DyNbO4 (C2/c) | HSEsol | calculated VBM–CBM gap 4.9 eV [experiment: optical gap = 4.93 eV (from a fit with excitons, not a Tauc plot, at room temperature, by diffuse reflectance, on a powder)]
MnZnGa2 (P4/mmm), point defect Re_Mn, site fraction 1/8 | GGA-PBEsol | near-Fermi-level density of states (DOS, window half-width ≈ 0.4 eV) 0.394 states/eV per atom | spin polarisation near the Fermi level -3.85 % | net spin magnetisation per cell 2.178 μ_B | highest spin magnetic moment among all atomic sites 3.017 μ_B